crystal	space group	case	experiment	method	remark	result
cubic LiSi	Fd-3m, No. 227	-	LiSi (I41/a): density 1.852 g/cm³	PBEsol	-	ρ<sub>calc</sub> 1.979 g/cc; a-axis length 6.172 angstrom; ⟨d<sub>NN</sub>⟩ (Si site, 8-fold coordination) 2.672 angstrom
orthorhombic Pb<sub>4</sub>S<sub>3</sub>Se	Cmmm, No. 65	biaxially strained by +1.5% in the (001) plane	-	PET-OMat-S (machine-learned potential)	-	lowest zone-centre optic mode frequency (negative when imaginary) -49.19 1/cm
VS2	-	sheet, +1.5% uniaxial strain along a shortest lattice vector, other dimensions held	-	LDA	-	E<sub>vac</sub> − E<sub>F</sub> 6.3 eV
tetragonal MnFeNi<sub>6</sub>	P4/mmm, No. 123	biaxially strained by +2.4% in the (110) plane	-	PBEsol	-	atomic volume 11 Å^3/atom
trigonal S	P3<sub>2</sub>21, No. 154	biaxially strained by -0.75% in the (0001) plane	-	PBEsol+D3	-	directionally averaged hole effective mass (harmonic mean) 1.326 m₀; E<sub>strain</sub> 0.292 meV/atom; ⟨σ<sub>∥</sub>⟩ (tension positive) -0.275 GPa
B1 PbS	-	-	highest zone-centre phonon 65 cm⁻¹ (at 300 K)	AM05	without LO-TO splitting	highest optical phonon frequency at Γ 59 1/cm
cubic Fe<sub>5</sub>Co<sub>3</sub>	Im-3m, No. 229	biaxially strained by -0.8% in the (001) plane	-	PBEsol	-	total magnetic moment per atom 2.3 μB per atom
tetragonal MgPbBi<sub>2</sub>	P4/mmm, No. 123	biaxially strained by +1.2% in the (001) plane	-	LDA	-	atomic volume 28 Å^3/atom